First-principles data

Compound, Symmetry, System, Method, Remark, Result, experimental value
GeSe2, -, "freestanding sheet, both in-plane lattice constants changed by +3.2%", PBE+D3(BJ), -, lowest optical phonon frequency at Γ (imaginary shown as negative) 89.96 cm⁻¹, -
TlO4Cl, "F-43m, No. 216", (110) plane strained biaxially by +1.5%, DFT (PBE), -, "lowest optical phonon frequency at Γ (imaginary shown as negative) -70.12 cm⁻¹; relative permittivity ε_r (electronic contribution, averaged over directions) 2.485; zero-frequency electronic refractive index (directional average) 1.576", "unstrained TlO4Cl (Pnma): refractive index = 1.6427 (at 589 nm, least principal value)"
zinc-blende CdTe, F-43m, +1% uniaxial strain along [001], PET-OMAD-S (machine-learned potential), -, lowest optical phonon frequency at Γ (imaginary shown as negative) 142.5 cm⁻¹, -
LaTaO4, "C2/c, No. 15", -, DFT (PBEsol), -, lowest optical phonon frequency at Γ (imaginary shown as negative) 101.1 cm⁻¹, -
L10 TiGa, "P4/mmm, No. 123", -, DFT (PBEsol), -, lowest optical phonon frequency at Γ (imaginary shown as negative) 199.7 cm⁻¹, -
ZrN, "P63/mmc, No. 194", (0001) plane strained biaxially by -4.5%, WC, -, lowest optical phonon frequency at Γ (imaginary shown as negative) 196.1 cm⁻¹, -
ordered InAs0.5P0.5, "P-4m2, No. 115", (001) plane strained biaxially by -1.2%, PET-OMAD-S (machine-learned potential), -, lowest optical phonon frequency at Γ (imaginary shown as negative) 57.56 cm⁻¹, -
ordered Sn0.5Ge0.5S, "P4/mmm, No. 123", -, MACE-MPA-0 (machine-learned potential), -, lowest optical phonon frequency at Γ (imaginary shown as negative) -134.5 cm⁻¹, -
ordered In0.5Ga0.5Se0.25Te0.75, "Fmm2, No. 42", -, DFT (PBE), doubtful, lowest optical phonon frequency at Γ (imaginary shown as negative) -61.72 cm⁻¹, -
TiGaCl6, R3, -, rVV10, -, lowest optical phonon frequency at Γ (imaginary shown as negative) 85.06 cm⁻¹, -
WMo2, "Fmmm, No. 69", (001) plane strained biaxially by +0.75%, EAM (force field), -, lowest optical phonon frequency at Γ (imaginary shown as negative) 126.8 cm⁻¹, -
La2WS6, "R-3, No. 148", -, PET-OMAD-S (machine-learned potential), -, lowest optical phonon frequency at Γ (imaginary shown as negative) -28.00 cm⁻¹, -
RbAu3O2, P-3m1, -, DFT (PBEsol), -, lowest optical phonon frequency at Γ (imaginary shown as negative) 31.07 cm⁻¹, -
ordered Ge0.8Si0.2, "I-4m2, No. 119", -, PET-OMat-S (machine-learned potential), -, lowest optical phonon frequency at Γ (imaginary shown as negative) 64.17 cm⁻¹, -
WPt, P4/nmm, -, DFT-LDA, -, lowest optical phonon frequency at Γ (imaginary shown as negative) 51.73 cm⁻¹, -
B3PAsSb, "P3m1, No. 156", -, DFT-LDA, -, lowest optical phonon frequency at Γ (imaginary shown as negative) 104.9 cm⁻¹, -
ordered Hf0.25Zr0.75S2, "Cmmm, No. 65", -, MACE-MPA-0 (machine-learned potential), doubtful: it relaxed to a cell whose proportions differ from the given one's by over 8%, lowest optical phonon frequency at Γ (imaginary shown as negative) -110.2 cm⁻¹, -
ReSSe, P-3m1, -, PBE+D3(BJ), -, lowest optical phonon frequency at Γ (imaginary shown as negative) 24.37 cm⁻¹, -
ordered Hg0.5Zn0.5Se0.5Te0.5, "R3m, No. 160", -, vdW-DF-cx, -, lowest optical phonon frequency at Γ (imaginary shown as negative) 22.46 cm⁻¹, -
GeBiSbS4, "R3m, No. 160", -, rVV10, -, lowest optical phonon frequency at Γ (imaginary shown as negative) 40.70 cm⁻¹, -
cubic perovskite YAlO3, Pm-3m, -, MACE-MPA-0 (machine-learned potential), -, lowest optical phonon frequency at Γ (imaginary shown as negative) -47.16 cm⁻¹, -
ordered AlAs0.5Sb0.5, "R3m, No. 160", uniaxial strain ∥ [11-20]: -1%, DFT (r2SCAN), -, lowest optical phonon frequency at Γ (imaginary shown as negative) 64.14 cm⁻¹, -
SnHgS2, "Pm, No. 6", -, rVV10, -, lowest optical phonon frequency at Γ (imaginary shown as negative) 35.14 cm⁻¹, -
ordered Si0.5Ge0.5, "P3m1, No. 156", (10-10) plane strained biaxially by +2%, PET-MAD-S 1.6 (machine-learned potential), -, lowest optical phonon frequency at Γ (imaginary shown as negative) 69.48 cm⁻¹, -
YTaO4, "P-4m2, No. 115", -, MACE-MPA-0 (machine-learned potential), -, lowest optical phonon frequency at Γ (imaginary shown as negative) -146.8 cm⁻¹, -
AuBr, -, "freestanding sheet, both in-plane lattice constants changed by +2%", SevenNet-l3i5 (machine-learned potential), doubtful: it relaxed to a cell whose proportions differ from the given one's by over 8%, lowest optical phonon frequency at Γ (imaginary shown as negative) 28.59 cm⁻¹, -
LiBr, P63/mmc, -, DFT (PBE), -, "lowest optical phonon frequency at Γ (imaginary shown as negative) 69.71 cm⁻¹; relative permittivity ε_r (electronic contribution, averaged over directions) 3.438; zero-frequency electronic refractive index (directional average) 1.854; Δn (n_e − n_o) -0.008", "LiBr (Fm-3m): refractive index = 1.784 (at 589.3 nm); LiBr (NaCl structure, Fm-3m): electronic permittivity = 3.16 (290 K)"
ordered TaAs0.5P0.5, "P-6m2, No. 187", "+3% strain along the [11-20] axis, no transverse cell relaxation", SevenNet-0 (machine-learned potential), -, lowest optical phonon frequency at Γ (imaginary shown as negative) 94.94 cm⁻¹, -
MgHgSeTe, P3m1, on the lattice of CdHgSeTe, PET-MAD-S 1.6 (machine-learned potential), -, lowest optical phonon frequency at Γ (imaginary shown as negative) 30.09 cm⁻¹, -
AuAl, Fd-3m, on the lattice of LiAl, DFT (PBEsol), -, lowest optical phonon frequency at Γ (imaginary shown as negative) 104.0 cm⁻¹, -
BN, "F-43m, No. 216", (001) plane strained biaxially by -2%, GFN1-xTB (tight binding), -, lowest optical phonon frequency at Γ (imaginary shown as negative) 1032 cm⁻¹, -
Mg2ZnO3, "P-3m1, No. 164", uniaxial strain ∥ [0001]: -2%, SevenNet-0 (machine-learned potential), -, lowest optical phonon frequency at Γ (imaginary shown as negative) 142.4 cm⁻¹, -